Compound  Space group  Case  Method  Remark  Result  observed
AlLiSe2  I-42d, #122  -  AM05  -  bulk modulus K 37 GPa  -
TlScF6  R-3  -  RS-DDH  -  computed smallest direct gap 8.207 eV  -
O6SrTi2Zr  P4/mmm, #123  -  SevenNet-0 (machine-learned potential)  -  wavenumber of the lowest-lying optical phonon at the Brillouin zone centre (negative if imaginary) -187.0 1/cm  -
In5Ru6Sn  Cmmm, #65  +1% (001) biaxial strain  DFT-PBEsol  -  computed bandgap energy 0.0 eV  -
C15 EuRh2  -  -2.4% (001) biaxial strain  WC  -  net magnetization 2.1 μ_B/atom  -
Cd3Ru2Y  P6/mmm, #191  -  PBEsol+DMFT  -  largest long-lived d-shell local moment in the paramagnetic state 0.306 μB; instantaneous d-shell moment (maximum over sites) 1.495 μB; QP mass enhancement 1.280  -
TiNbC  P3m1  P3m1 order with 25% unlike pairs  r2SCAN+rVV10  doubtful: it includes the strain energy of another functional's geometry  E_form -0.7 eV per atom  -
CS2  P42/mnm, #136  -  rev-vdW-DF2  -  bulk modulus K 6 GPa  -
Co5Ge  Cmmm, #65  -  BEEF-vdW  -  E_form 0.0 eV per atom  -
Ti3CrC4  Cmmm  -  DFT-PBEsol  -  volume 9 Å³ per atom  -
Se2W  P-6m2, #187  pressure: 2 GPa  r2SCAN+D3(BJ)  -  computed smallest direct gap 1.740 eV  Se2W (P63/mmc) at ambient pressure: smallest direct gap = 1.69 eV (0 K, reflectance of the A exciton)
CaTiSe3  Pm-3m  -  r2SCAN+rVV10  -  E_form -1.3 eV per atom  -
La2CuP2O  C2/m  -1.5% biaxial strain in the (001) plane  SOGGA  -  DOS near EF (about ±0.4 eV) 0.172 states/eV per atom  -
LaAuGe  P63mc  -  DFT (LDA)  doubtful: it includes the strain energy of another functional's geometry  E_form -0.9 eV per atom  -
Bi2NbSi2Zr  P4mm, #99  +2.4% strain along [001], no Poisson relaxation  DFT (r2SCAN)  -  strain-induced change in total energy 5.476 meV/atom; applied uniaxial stress (σ > 0 for tension) 3.508 GPa  -
MoCrPt6  P4/mmm  +1% biaxial strain in the (100) plane  MACE-MPA-0 (machine-learned potential)  -  volume 16 Å³ per atom  -
BiHf2SbTi2  I4mm, #107  -  N12  -  E_form -0.4 eV per atom  -
double perovskite GeLa2MgO6  -  -  RS-DDH  -  computed smallest direct gap 6.683 eV  -
C20H16Br2  P-1, #2  +1.6% (001) biaxial strain  HSE06+D3  -  computed smallest direct gap 4.390 eV; strain-induced change in total energy 0.026 meV/atom; mean in-plane stress σ∥ (positive = tensile) 0.270 GPa  -
NaTe3  C2/m, #12  -  hybrid DFT (HSE06)  doubtful: it includes the strain energy of another functional's geometry  E_form -0.4 eV per atom  NaTe3 (P-3c1): formation enthalpy = -210.6 kJ/mol
H4O2SSeSi2  Pc, #7  pressure: 3 GPa  HSE06+D3  -  computed bandgap energy 4.4 eV  -
TaV7  I4/mmm, #139  sheared by +3% between the [001] and [100] axes  HSE12s+SOC  -  computed bandgap energy 0.0 eV  -
BaCoO6Ta  P312, #149  120° spiral magnetic order  DFT-PBEsol  -  avg. NN distance rNN 1.955 Å  -
N2NbTa3Zr2  P4mm, #99  -  PET-OMat-S (machine-learned potential)  -  elastic stiffness constant C44 65.63 GPa; Poisson's ratio νH in the Hill approximation 0.331; polycrystalline longitudinal sound velocity 5.039 km/s; transverse sound velocity vt of the polycrystalline aggregate 2.532 km/s; Debye temperature from elastic constants 338.9 K  -
Co2Ga3Zr3  P-62m, #189  -  hybrid DFT (HSE06)  -  computed bandgap energy 0.0 eV  -
HfTiFe3Sb2  R3m  on the lattice of HfTiFe3As2  DFT (r2SCAN)  -  strong-absorption onset (α = 10 μm⁻¹) 1.396 eV; reflectance at 589 nm 51.39 %; n(589 nm) 5.276; extinction coefficient k at 589 nm 2.007; n(193 nm) 1.917; extinction coefficient k at 193 nm 2.172  -
TaMoCo5Pt  Amm2  -  DFT-PBEsol  -  volume 12 Å³ per atom  -
AuCuSb  F-43m, #216  -  DFT (r2SCAN)  -  DOS near EF (about ±0.2 eV) 0.333 states/eV per atom; average Fermi velocity 9.651 10⁵ m/s  -
Ag3AuCd2Ge2S4Se4  C2, #5  -  PET-MAD-S 1.6 (machine-learned potential)  -  bulk modulus K 43 GPa  -
Al2LaO6Y  Imm2, #44  pressure: 12 GPa  GW (G₀W₀@PBE)  -  computed smallest direct gap 5.925 eV  -
Cu3O4V  P-3m1, #164  -  r2SCAN+D3(BJ)  -  E_form -1.3 eV per atom  -
C12H10Cl2HgN2O4  P-1, #2  -  DFT (r2SCAN)  -  average electron effective mass 5.36 m0  -